Calculated properties

Ga1 In3 S2 Se2 (R3m), (0001)-plane biaxial strain: +2%, cell clamped out of plane by PBEsol+D3 => energy relative to the unstrained structure 6.779 meV per atom, average in-plane stress (tensile positive) 1.982 GPa
Cd1 Hg3 S1 Se2 Te1 (Cm) by Stillinger-Weber (force field) => Hill shear modulus 21.04 GPa, E_Hill 55.69 GPa, highest Γ-point phonon frequency of the simulation cell 334.1 cm⁻¹, E_mix (ref. Cd₄SSe₂Te and Hg₄SSe₂Te, both I4̄2m) -0.317 meV per atom, Hill-averaged Poisson ratio 0.323, vL (polycrystal) 3.278 km/s
Hg2SSe (I-42d) by Stillinger-Weber (force field) => Hill shear modulus 21.31 GPa, E_Hill 57.10 GPa, c11 80.65 GPa, c12 48.62 GPa, c13 48.75 GPa, c33 80.75 GPa
Ni2SiO4 (Fd-3m) by AM05 => total magnetic moment per atom 0.6 μ_B/atom
Ge1 Se4 Sn1 (C2/m), (100)-plane biaxial strain: +1.5%, cell clamped out of plane by BEEF-vdW (remark: without LO-TO splitting) => highest-frequency Γ mode without LO–TO splitting 251 cm⁻¹
Cd2 Hg1 S6 Zn3 (P3m1) by PET-OMat-S (machine-learned potential) => formation enthalpy -0.6 eV per atom
F1 Li1 (I4/mmm) by HISS => calculated lowest direct bandgap 10.57 eV; vs measured: F1 Li1 (Fm-3m): band gap = 13.6 eV (direct)
CaCu2SiS4 (I-42m) by optB88-vdW => directionally averaged hole effective mass (harmonic mean) 0.836 m0
Föppl-structure LiO by DFT-HSE06 => calculated band-gap energy 4.4 eV; vs measured: optical gap = 3.0 eV (powder, 295 K, UV/Vis diffuse reflectance)
N3 Ti1 Zr2 (Immm) by DFT-PBEsol (remark: without LO-TO splitting) => highest-frequency Γ mode without LO–TO splitting 572 cm⁻¹
Ag1 W5 (Cmmm) by DFT (LDA) => density of states N(E) averaged over approximately EF ± 0.2 eV 0.905 states/eV per atom
As4 Ga5 Sb1 (I4̄m2) by evGW@r²SCAN => calculated lowest direct bandgap 1.259 eV
Br2 O2 Sc1 V1 (Pmm2) by optB88-vdW => density of states N(E) averaged over approximately EF ± 0.4 eV 0.434 states/eV per atom, spin polarisation in the vicinity of the Fermi level 99.99 %, max. atomic spin moment ms 1.846 μ_B
Al4AsSe3 (I4/mmm) by DFT-r2SCAN => volume 19 A^3/atom
NiPdP (P-62m) by DFT-PBEsol (remark: doubtful: it relaxed to a cell whose proportions differ from the given one's by over 8%) => formation enthalpy -0.4 eV per atom
Ag1 Ga1 Sr2 (Amm2) by DFT-r2SCAN => room-temperature resistivity 43 uOhm cm